Simulation summary

Ni3VP4O16 (Pm, #6) was studied in r²SCAN+U, where its magnetisation μ0M equals 0.22 T and its spin polarization P at the Fermi energy equals 100 %.
Within r2SCAN meta-GGA, Mo5Ti (Cmmm, #65) is found to have a ⟨V_Bader⟩(Ti) of 10.0 Å³ and a ⟨V_Bader⟩(Mo) of 16.7 Å³.
Hf2N2S (P-3m1, #164) was studied in r2SCAN meta-GGA, where its E_coh with spin-orbit coupling equals 6.89 eV atom⁻¹.
Ga2CoSc (Pnma, #62) was studied in r2SCAN meta-GGA, where its CIELAB lightness equals 78, its redness (a*) equals -2, its b* equals 5 and its chroma (C*ab) equals 6.
Mn2TlCs3Cl9 (P-3m1, #164) was studied in r²SCAN+U+rVV10, where its average Bader charge of Cs equals 0.88 e, its average Bader charge of Tl equals 0.99 e, its average Bader charge of Mn equals 1.48 e and its average Bader charge of Cl equals -0.73 e.
Within r2SCAN meta-GGA, Sn2Zr6C (Fm-3m, #225) is found to have a formation energy per atom of -0.53 eV atom⁻¹.
Within r²SCAN+rVV10, RuTaSe4 (Pmn21, #31) is found to have a shortest Ta–Se distance of 2.48 angstrom and a shortest Ru–Se distance of 2.52 angstrom.
C8H5NO (P21/c, #14) was studied in HSE06 hybrid DFT, where its calculated band-gap energy equals 3.90 eV. When C8H5NO (P21/c) is measured, the optical gap is 1.7 eV (film, UV-vis absorption edge).